First-principles data

cristobalite-type BAsO4 (I-4), +1.5% biaxial strain in the (001) plane by GGA-PBEsol -> computed lowest direct band-gap energy E_dir 4.785 eV
wurtzite AlN (P63mc), at 6 GPa by GW (G₀W₀@PBEsol) -> computed lowest direct band-gap energy E_dir 6.051 eV [observed: AlN (2H, P63mc) at ambient pressure: band gap = 6.2 eV (direct)]
PbFI (P4/nmm) by DFT-LDA -> computed lowest direct band-gap energy E_dir 1.523 eV
orthorhombic silicon(IV) sulfide (#72), +2.4% biaxial strain in the (100) plane, other dimensions held by r²SCAN+rVV10 -> computed lowest direct band-gap energy E_dir 3.443 eV
magnesium monoxide (MgO) by r²SCAN+rVV10 -> computed lowest direct band-gap energy E_dir 5.745 eV [observed: band gap = 7.8 eV (rock-salt, approximate)]
RuS2 (Pa-3), on the lattice of RuSe2 by GGA-PBE -> computed lowest direct band-gap energy E_dir 0.748 eV [observed: unstrained RuS2 (Pa-3): smallest direct gap = 1.85 eV]
Sc2InN3 (I4/mmm) by PBE0 -> computed lowest direct band-gap energy E_dir 2.331 eV
NaCl-type calcium monosulfide, -0.75% biaxial strain in the (001) plane by GGA-PBE -> computed lowest direct band-gap energy E_dir 3.394 eV [observed: unstrained CaS (Fm-3m): smallest direct gap = 5.34 eV]
Cd2SeTe (P-4m2) by HSE -> computed lowest direct band-gap energy E_dir 1.099 eV
moissanite-6H (carborundum) by GW (G₀W₀@PBE) -> computed lowest direct band-gap energy E_dir 4.096 eV [observed: SiC (cubic, F-43m): smallest direct gap = 6.0 eV (300 K)]
gallium aluminum antimonide (GaAlSb2) (#115) by HSE06@PBE -> computed lowest direct band-gap energy E_dir 1.140 eV
cadmium(II) telluride (CdTe), at 4 GPa by PBE0 -> computed lowest direct band-gap energy E_dir 2.409 eV [observed: CdTe (zincblende, F-43m) at ambient pressure: band gap = 1.56 eV (300 K)]
half-Heusler NbFeBi (F-43m) by DFT-LDA -> computed lowest direct band-gap energy E_dir 1.325 eV
AlBP2 (#160), +0.8% uniaxial strain along [0001] by HSE06@PBE -> computed lowest direct band-gap energy E_dir 2.381 eV
calcium metagermanate (CaGeO3) (#167) by HSE06@PBE -> computed lowest direct band-gap energy E_dir 4.667 eV
zinc-blende boron monoarsenide, at 6 GPa by LDA (VWN) -> computed lowest direct band-gap energy E_dir 3.304 eV [observed: BAs (zinc blende, F-43m) at ambient pressure: smallest direct gap = 4.12 eV (300 K, spectroscopic ellipsometry)]
Zr2N2S (#164), at 8 GPa by B3LYP -> computed lowest direct band-gap energy E_dir 3.059 eV
GaBNP (#156), -1.5% biaxial strain in the (0001) plane by GGA-PBEsol -> computed lowest direct band-gap energy E_dir 0.465 eV
InAl2P3 (I-4m2) by LDA (VWN) -> computed lowest direct band-gap energy E_dir 1.670 eV
thallium yttrium sulfide (TlYS2) (#166) by GGA-PBEsol -> computed lowest direct band-gap energy E_dir 2.315 eV
lithium copper antimonide (Li2CuSb) (#216), -1% uniaxial strain along [111] by GW (G₀W₀@PBE) -> computed lowest direct band-gap energy E_dir 1.458 eV
barium magnesium antimonide (BaMg2Sb2) (#164), +1.6% biaxial strain in the (0001) plane, other dimensions held by HSE06@PBE -> computed lowest direct band-gap energy E_dir 1.962 eV
AlBNP (#156) by DFT-LDA -> computed lowest direct band-gap energy E_dir 1.456 eV
zinc monoxide (ZnO) (#216), +1% biaxial strain in the (111) plane by HSE06@PBE -> computed lowest direct band-gap energy E_dir 2.406 eV [observed: unstrained ZnO (zinc blende, F-43m): band gap = 3.27 eV]
Al2BP3 (I-4m2), +1% uniaxial strain along [100], other dimensions held by DFT-LDA -> computed lowest direct band-gap energy E_dir 0.851 eV
calcium magnesium antimonide (CaMg2Sb2) (#164), at 3 GPa by GLLB-SC -> computed lowest direct band-gap energy E_dir 2.386 eV
lithium yttrium selenide (LiYSe2) (#166) by DFT-LDA -> computed lowest direct band-gap energy E_dir 2.535 eV
cubic perovskite potassium metatantalate, -1.2% biaxial strain in the (001) plane by HSE06@PBE -> computed lowest direct band-gap energy E_dir 4.553 eV [observed: unstrained KTaO3 (Pm-3m): smallest direct gap = 4.15 eV (295 K, spectroscopic ellipsometry)]
Al2PSb (#115), +1.2% uniaxial strain along [110] by GW (G₀W₀@PBE) -> computed lowest direct band-gap energy E_dir 1.180 eV
dilithium cyanamide (Li2CN2) (#139), -1% uniaxial strain along [001] by HSE06@PBE -> computed lowest direct band-gap energy E_dir 4.816 eV
B1 silver monochloride by PBE+D3(BJ) -> computed lowest direct band-gap energy E_dir 3.265 eV [observed: smallest direct gap = 5.15 eV (single crystal, direct transition at zone centre)]
strontium gallium tin hydride (SrGaSnH) (#156) by DFT-LDA -> computed lowest direct band-gap energy E_dir 0.368 eV